DFT results

| Compound | Space group | Case | Theory | Remark | Result | lab value |
|---|---|---|---|---|---|---|
| MnAgSrAs<sub>2</sub> | I-4m2 | - | DFT-r2SCAN | - | net magnetic moment μ 0.80 Bohr magnetons per atom | - |
| In2BSbAs2 | Imm2 | - | DFT-PBEsol | - | unit-cell parameter a 4.051 Å; b 12.10 Å; unit cell dimension c 5.941 Å; density 5.840 g cm⁻³; average nearest-neighbor distance ⟨d<sub>NN</sub>⟩ 2.306 Å; shortest bond length from B to its first coordination sphere 2.076 Å | - |
| Ga<sub>6</sub>N<sub>5</sub>P | P-6m2 | - | DFT (LDA) | doubtful: the gap is so narrow that the bands may be inverted | electron effective mass m* 0.15 m_e | - |
| FeAuOS | R3m | - | DFT-r2SCAN | - | net magnetic moment μ 0.54 Bohr magnetons per atom | - |
| HfS<sub>3</sub> | P2<sub>1</sub>/m | uniaxial strain ∥ [001]: -3%, transverse dimensions constant | PBE+D3(BJ) | - | E<sub>strain</sub> 3.996 meV/atom; uniaxial stress (tension positive) -2.163 GPa | - |
| NiCo<sub>2</sub>Si<sub>6</sub> | Immm | under 10 GPa | DFT (LDA) | - | calculated E<sub>gap</sub> 0.00 eV | - |
| CrW<sub>2</sub>O<sub>9</sub> | Cmmm | - | DFT-PBE | without LO-TO splitting | highest optical phonon frequency at Γ 917 1/cm | - |
| L10 NiCo | P4/mmm | under 15 GPa | MEAM (force field) | - | lowest optical phonon frequency at Γ (imaginary shown as negative) 256.3 1/cm | - |
| hexagonal BN | - | - | DFT (LDA) | - | volume per atom 8.8 Å3/atom | volume 9.04 Å³/atom (diffraction) |
| layered lithium cobalt oxide | - | biaxially strained by +3% in the (0001) plane, cell otherwise fixed | DFT-PBE | doubtful | average ε<sub>∞</sub> 8.992; long-wavelength refractive index n<sub>∞</sub> averaged over polarisation directions 2.999 | - |
| Ti<sub>4</sub>TeO<sub>3</sub> | P-6m2 | - | PBE+U | - | calculated E<sub>gap</sub> 0.00 eV | - |
| ordered Ta<sub>0.5</sub>Nb<sub>0.5</sub>WS<sub>4</sub> | Cmmm | - | DFT-PBE | doubtful: it includes the strain energy of another functional's geometry | formation energy per atom -0.68 eV/atom | - |
| VCuRb<sub>2</sub>O<sub>4</sub> | Cmc2<sub>1</sub> | - | PBE+U | - | largest single-site spin moment (m<sub>max</sub>) 0.000 Bohr magnetons | - |
| ordered Ta<sub>0.5</sub>Nb<sub>0.5</sub>Co<sub>3</sub> | P-6m2 | -0.75% strain applied along the [11-20] axis | PET-OMat-S (machine-learned potential) | - | E<sub>strain</sub> 0.597 meV/atom; uniaxial stress (tension positive) -2.113 GPa | - |
| FeInSe<sub>2</sub> | I4/mcm | - | DFT (LDA) | doubtful | volume per atom 20.3 Å3/atom | - |
| ordered MoS<sub>1.5</sub>Te<sub>0.5</sub> | - | ultrathin sheet, biaxial strain ε<sub>∥</sub> = -1.5% | DFT-r2SCAN | - | VBM depth below vacuum 5.45 eV | - |
| Sr2Zr2P3Cl3 | Amm2 | at 0.5 GPa | DFT-PBE | doubtful | near-Fermi-level density of states (DOS, window half-width ≈ 0.2 eV) 0.102 states/eV per atom | - |
| ordered PbS<sub>0.25</sub>Se<sub>0.25</sub>Te<sub>0.5</sub> | Pmm2 | under biaxial strain of +0.8% in the (001) plane | DFT-r2SCAN | - | directional harmonic mean hole mass ⟨1/m<sub>h</sub>*⟩⁻¹ 0.136 m_e | - |
| ordered In<sub>0.75</sub>Ga<sub>0.25</sub>P | R3m | +2% strain applied along the [0001] axis | PET-OMat-S (machine-learned potential) | - | E<sub>strain</sub> 3.536 meV/atom; uniaxial stress (tension positive) 2.243 GPa | - |
| CdCl2 | Fm-3m | - | DFT (LDA) | - | total-energy difference E − E_R-3m 177.7 meV/atom | - |
| half-Heusler LuNiSb | F-43m | +3.6% biaxial strain in the (111) plane, other dimensions held | DFT (LDA) | doubtful: the gap is so narrow that the bands may be crossed or inverted | calculated E<sub>gap</sub> 0.04 eV | - |
| ordered ZrGe<sub>0.5</sub>Si<sub>0.5</sub>O<sub>4</sub> | R3m | - | DFT-PBE | - | volume per atom 24.9 Å3/atom | - |
| SnLa<sub>2</sub> | P6<sub>3</sub>/mmc | - | PET-OMat-S (machine-learned potential) | - | formation energy per atom -0.64 eV/atom | - |
| In<sub>3</sub>Se<sub>2</sub>S | Cm | - | PBE0@PBE | - | calculated E<sub>g</sub>^dir 1.587 eV | - |